| Crystal | Symmetry | Case | expt. | Theory | Remark | Result |
|---|---|---|---|---|---|---|
| 2H-CuO2Sc | #194 | shear strain of +1.5% between the [11-20] and [1-100] directions | unstrained CuO2Sc (3-layer polytype, R-3m): optical gap = 3.88 eV (powder, UV-vis absorption spectra) | hybrid DFT (HSE06) | - | calculated min. direct gap 3.798 eV; strain energy per atom 0.699 meV per atom; stress in shear 1.166 GPa |
| SrCu2O2 | I41/amd | - | - | DFT (r2SCAN) | - | hole effective mass (harmonic mean over directions) 0.782 m₀ |
| monoclinic MoSSe3W | #11 | at 1.5 gigapascals | - | r²SCAN+D3(BJ) | - | a 5.632 Å; unit cell dimension b 3.254 Å; c-axis lattice parameter 12.65 Å; density 7.860 g/cc; mean nearest-neighbour distance 2.458 Å; shortest Mo–neighbor distance in the first coordination shell 2.407 Å |
| trigonal Ga2LuO6Sc | #147 | - | - | mBEEF | - | calculated VBM–CBM gap 3.48 eV |
| Co6N | P-31m | spins ferromagnetic | - | DFT (LDA) | doubtful: it includes the strain energy of another functional's geometry | ΔEf -0.02 eV atom⁻¹ |
| tetragonal Sc4Zn5Zr | #123 | - | - | rev-vdW-DF2 | doubtful: it includes the strain energy of another functional's geometry | ΔEf -0.37 eV atom⁻¹ |
| trigonal Co3Fe2 | #156 | -2% strain applied along the [0001] axis | - | DFT (PBEsol) | - | largest on-site spin moment 2.447 Bohr magnetons; strain energy per atom 4.198 meV per atom; uniaxial tensile stress (negative in compression) -6.261 GPa |
| orthorhombic PSF3 (trifluorophosphine sulfide) | #31 | - | - | rev-vdW-DF2 | - | hole effective mass (harmonic mean over directions) 2.164 m₀ |
| tetragonal B3CNi8 | #89 | (110) plane strained biaxially by +2.4%, remaining dimensions unchanged | - | DFT (r2SCAN) | - | N(E) within ~0.4 eV of EF 0.623 states/eV per atom; strain energy per atom 17.30 meV per atom; average in-plane normal stress (+ tensile, − compressive) 12.71 GPa |
| tetragonal BN4ScY2 | #119 | - | - | DFT (PBEsol) | - | N(E) within ~0.2 eV of EF 0.065 states/eV per atom |
| tetragonal GeMo2Ni2Si3 | #99 | - | - | LDA (VWN) | - | N(E) within ~0.2 eV of EF 0.743 states/eV per atom |
| Y3Pd2Sn7 | R-3m | - | - | mBEEF | doubtful: it includes the strain energy of another functional's geometry | ΔEf -0.45 eV atom⁻¹ |
| monoclinic C4H7BrClNS2 | #9 | at 2 gigapascals | - | r²SCAN+D3(BJ) | - | average volume per atom 11.5 A^3/atom |
| orthorhombic BaO6PbSn2 | #38 | -0.5% (001) biaxial strain | - | DFT (PBEsol) | - | strain energy per atom 0.614 meV per atom; average in-plane normal stress (+ tensile, − compressive) -1.272 GPa |
| cubic Cd3In | #221 | +2.4% (001) biaxial strain | - | WC | doubtful | strain energy per atom 7.494 meV per atom |
| trigonal F6InVZn | #149 | alternating spin-up and spin-down (0001) planes | - | DFT (r2SCAN) | - | net magnetic moment μ 0.00 μB per atom |
| tetragonal Ag12AsBiSn2 | #139 | - | - | MACE-MPA-0 (machine-learned potential) | - | polycrystalline shear modulus in the Voigt-Reuss-Hill approximation 15.07 GPa; VRH Young's modulus 42.14 GPa; elastic tensor component C11 88.85 GPa; elastic tensor component C12 54.77 GPa; elastic tensor component C13 62.45 GPa; elastic tensor component C33 83.38 GPa |
| TiTaSTe3 | P3m1 | - | - | DFT (LDA) | - | ΔEf -0.72 eV atom⁻¹ |
| monoclinic AlGa4In3P8 | #6 | shear strain of +4.5% between the [100] and [010] directions | - | PET-OMAD-S (machine-learned potential) | - | strain energy per atom 3.416 meV per atom; stress in shear 1.091 GPa |
| orthorhombic Fe7Ni | #47 | -1.5% (001) biaxial strain | - | hybrid DFT (HSE06) | - | calculated VBM–CBM gap 0.00 eV |
| tetragonal GeMn4SiW2 | #123 | - | - | PET-OMat-S (machine-learned potential) | - | bulk modulus K 256 GPa |
| cubic InPd3 | #225 | - | InPd3 (I4/mmm): formation enthalpy = -212.6 kJ/mol (powder, 320 K, liquid-tin solution calorimetry) | optB86b-vdW | - | ΔEf -0.41 eV atom⁻¹ |
| triclinic C4H10Se | #1 | - | - | DD-r²SCANH | - | calculated min. direct gap 6.589 eV |
| Nb4WMo3 | I4/mmm | I4/mmm order with 42% unlike pairs | - | OFR2 | - | N(E) within ~0.4 eV of EF 0.720 states/eV per atom |
| orthorhombic Si6TaV2 | #21 | - | - | SG4 | - | ΔEf -0.66 eV atom⁻¹ |
| rhombohedral Al2Si3Zr5 | #166 | - | - | PET-OMat-S (machine-learned potential) | without LO-TO splitting | maximum zone-center phonon frequency (no LO-TO splitting) 370 cm⁻¹ |
| trigonal Hf2NbSe2Te4 | #156 | - | - | LDA+SOC | - | N(E) within ~0.2 eV of EF 0.435 states/eV per atom |
| ZrTiNi2Si2 | R3m | - | - | DFT (PBEsol) | - | elastic tensor component C33 285.1 GPa; elastic tensor component C44 91.02 GPa; isotropic Poisson ratio (VRH) 0.262; longitudinal wave velocity of the polycrystalline aggregate 7.061 km s⁻¹; polycrystalline transverse sound velocity 4.012 km s⁻¹; θD from the mean sound velocity 538.8 K |
| tetragonal AsBaFHg | #129 | - | - | hybrid DFT (HSE06) | - | calculated min. direct gap 0.266 eV |
| cubic F6NNaRb2 | #225 | - | - | AK13 | - | average ε∞ 2.419; n_avg (long-wavelength limit, mean over directions) 1.555; linear birefringence (e-ray index minus o-ray index) 0.000 |
| TiSnS4 | I-4 | - | - | LDA+SOC | - | calculated VBM–CBM gap 0.81 eV |
| hexagonal LaSeF (lanthanum fluoroselenide) | #194 | -1% (0001) biaxial strain | - | DFT (PBEsol) | - | strain energy per atom 3.036 meV per atom; average in-plane normal stress (+ tensile, − compressive) -2.271 GPa |